| formula | space group | case | theory | remark | theoretical E_gap [eV] | experiment |
|---|---|---|---|---|---|---|
| CdZnTe2 | P-4m2 | - | evGW0@PBEsol | - | 1.65 | - |
| AgGa7 | Fm-3m, #225 | - | LDA | - | 0.00 | - |
| Te | P3121 | - | rMGGAC | - | 1.13 | band gap = 0.33 eV (298 K) |
| Y2TeH4 | R-3m, #166 | - | HSE06 | - | 1.83 | - |
| SrAg2S2 | P-3m1, #164 | - | HSE06 | - | 1.87 | - |
| VSb2 | I4/mcm, #140 | ε_biax = -2% in the (110) plane | r²SCAN+D3(BJ) | - | 0.00 | - |
| AgGaSSe | C2/m, #12 | using the InGaSSe cell parameters | r²SCAN+rVV10 | - | 0.00 | AgGaSSe (alloy, I-42d): band gap = 2.33 eV (nanostructure, UV-vis absorption edge extrapolation) |
| Nb2MoAu | P4/mmm, #123 | - | HSE06 | - | 0.00 | - |
| Hf2RhAu3 | P4mm, #99 | -0.5% [110] uniaxial strain | HISS | - | 0.00 | - |
| Ba4ZnCd | Cmmm, #65 | ε_biax = -4.5% in the (001) plane | vdW-DF3-opt1 | - | 0.00 | - |
| In3SbP2As2 | Amm2 | - | r²SCAN+D4 | - | 0.00 | - |
| Sc3As2S | Immm, #71 | at a pressure of 20 GPa | HISS | - | 0.00 | - |
| KTlSSe | I212121 | - | BLYP | doubtful: it relaxed to a cell whose proportions differ from the given one's by over 8% | 0.75 | - |
| AuCuAsO4 | I-4, #82 | - | PBEsol+U | doubtful: a missing or small moment may come from starting with too little spin, or none | 0.00 | - |
| NiAs-type BaO | P6_3/mmc, #194 | - | B1WC | - | 3.73 | BaO (Fm-3m): band gap = 4.2 eV (single crystal) |
| ScRhAu2 | I4/mmm, #139 | - | HSE06 | - | 0.00 | - |
| Au2GaAlO4 | Pmma, #51 | - | HSE06 | - | 1.45 | - |
| Ag2ScInS4 | I-4, #82 | - | HSE06 | - | 2.61 | - |
| TlFeB2O6 | R-3, #148 | using the InFeB2O6 cell parameters | mTASK | - | 2.27 | - |
| CdBeSe2 | Cm | - | LDA | - | 1.29 | - |
| AlYO3 | P2_1/m, #11 | - | B3LYP | - | 4.62 | - |
| NaLiO2 | P6_3/mmc, #194 | - | HSE06 | - | 3.59 | - |
| alpha-AgGaO2 | R-3m | +2% uniaxial strain along [11-20] | GW (G₀W₀@HSE06) | - | 2.38 | unstrained AgGaO2 (3-layer polytype, R-3m): band gap = 2.5 eV (powder, diffuse reflectance) |
| SrCa2O3 | P-3m1, #164 | - | HSE06 | - | 4.96 | - |
| YMoN3 | Ama2 | +1.5% biaxial strain in the (010) plane, other dimensions held | AM05 | - | 0.94 | - |
| wurtzite GaAs | P6_3mc, #186 | - | HSE06 | - | 1.39 | GaAs (F-43m): band gap = 1.42 eV (300 K, bulk) |
| CaMgAgAuZn | C2221 | - | r²SCAN+SOC | - | 0.00 | - |
| EuNiZnAl2 | I4mm, #107 | - | rVV10+U | - | 0.00 | - |
| Mg2HgZn2Te5 | R3m, #160 | at a pressure of 0.5 GPa | MN12-SX | - | 1.44 | - |
| MgTiPtZn | F-43m, #216 | - | r²SCAN | - | 0.00 | - |
| OI2 | I41/amd | - | r²SCAN+D3(BJ) | - | 0.00 | - |
| B5P3Sb2 | R3m, #160 | - | TASK | - | 0.32 | - |